monoclinic ordered Hf0.25Ti0.75Se2 (C2/m), 0.5 GPa by PBEsol => theoretical energy band gap 0.00 eV
tetragonal Sn5MgO6 (P4mm), 3 GPa by rev-vdW-DF2 => cell volume per atom 16.3 Å^3/atom
La2Mn2CGa2 (C2/m) by PBEsol => magnetic moment per atom 0.42 μ_B/atom
KGaTe2 (I-42d) by r2SCAN => cell volume per atom 36.4 Å^3/atom
trigonal H2Ca2O3 (P-3m1), +1.6% strain along [11-20], no Poisson relaxation by ωB97X => photon energy at which the absorption coefficient reaches 10 μm⁻¹ 10.94 eV, reflectance R at λ = 589 nm 4.012 %, real refractive index (589 nm) 1.501, Im(ñ) at 589 nm 0.000, real refractive index (193 nm) 1.566, Im(ñ) at 193 nm 0.000
orthorhombic Ni5Ta3 (Cmmm) by PET-OMat-S (machine-learned potential) => heat of formation -0.18 eV atom⁻¹
tetragonal GaAu6Pd (I4/mmm) by r2SCAN => density of electronic states g(E) within roughly 0.2 eV on either side of the Fermi level 0.287 states/eV per atom
trigonal Pt3V2S3Se7 (P3m1) by vdW-DF-C09 => magnetic moment per atom 0.17 μ_B/atom
orthorhombic Ga2MnSbO8 (Cmmm), 15 GPa by PBEsol => theoretical energy band gap 0.00 eV
cubic Ir3Fe (Pm-3m), +1.6% strain along [001], no Poisson relaxation by LDA => density of electronic states g(E) within roughly 0.4 eV on either side of the Fermi level 1.123 states/eV per atom, maximum local spin moment 2.246 Bohr magnetons
In4AsPSb2 (I-4) by PBEsol => cell volume per atom 30.5 Å^3/atom
monoclinic C6H8O2 (C2/c), 2 GPa by HSE06+D3(BJ) => theoretical direct gap E_g,dir 3.522 eV
α-cristobalite GeO2 (P41212), +2% uniaxial strain along [100], other dimensions held by r2SCAN => theoretical direct gap E_g,dir 4.060 eV [observed: unstrained GeO2 (rutile, P42/mnm): band gap = 4.68 eV (10 K, optical absorption)]
Y6IrS12 (R-3) by PBEsol => heat of formation -1.60 eV atom⁻¹
triclinic ordered Cs0.4Na0.2Li0.4Br (P1), under uniaxial strain of -1.5% in the [100] direction by HSE12 => theoretical energy band gap 5.83 eV
rhombohedral YGa2B2N5 (R3m) by WC => theoretical direct gap E_g,dir 1.567 eV
hexagonal BiLi (P6_3/mmc) by r2SCAN => cell volume per atom 23.1 Å^3/atom
trigonal Hg6S5Se (P31m), using the Cd6S5Se cell parameters by B3PW91 => theoretical energy band gap 0.73 eV
orthorhombic Sn2MgSrSe4 (Cmmm), +1.5% biaxial strain parallel to (100) by r2SCAN => cell length a 8.342 angstrom, cell length b 12.08 angstrom, unit-cell parameter c 4.274 angstrom, ρ_calc 5.130 g/cm3, average nearest-neighbour interatomic distance 2.928 angstrom, min. Sn–1NN distance 2.990 angstrom
monoclinic Ni3PtCo2Mn2 (C2/m) by WC (remark: not the ground state) => magnetic moment per atom 0.00 μ_B/atom
Rb4F3Br (Pmmm) by SevenNet-l3i5 (machine-learned potential) (remark: without LO-TO splitting) => top zone-centre optical mode 193 cm^-1
cubic Na3SF (Pm-3m) by LDA => heat of formation -1.97 eV atom⁻¹
tetragonal CoPdSr2Si2 (P-4m2) by PBEsol => magnetic moment per atom 0.07 μ_B/atom
orthorhombic TaSe2 (Fmm2), -2% biaxial strain parallel to (010) by HSEsol+SOC => density of electronic states g(E) within roughly 0.2 eV on either side of the Fermi level 0.485 states/eV per atom, average v_F 3.946 10⁵ m/s
trigonal PbFe5 (P-3m1) by r2SCAN => cell volume per atom 13.9 Å^3/atom
SnMoS4 (Pmma) by r2SCAN => theoretical energy band gap 0.00 eV
Au2GaSn2 (Cmc21) by PBEsol => heat of formation -0.15 eV atom⁻¹
tetragonal NiPd2Cr (I-4m2) by TASK => magnetic moment per atom 0.20 μ_B/atom
PbZnSeTe (Cc) by r2SCAN (remark: doubtful: this method may have relaxed the cell to another structure than the given one) => cell volume per atom 30.2 Å^3/atom
tetragonal GaPd5Zr (P4/mmm), under uniaxial strain of +2% in the [001] direction by r2SCAN => density of electronic states g(E) within roughly 0.2 eV on either side of the Fermi level 0.163 states/eV per atom, strain energy 2.150 meV/atom, applied uniaxial stress (σ > 0 for tension) 2.207 GPa
trigonal SrBa2S3 (P-3m1) by r2SCAN => heat of formation -2.43 eV atom⁻¹
rhombohedral ordered AlP0.4As0.2Sb0.4 (R3m) by GAM (remark: doubtful: it includes the strain energy of another functional's geometry) => heat of formation 0.27 eV atom⁻¹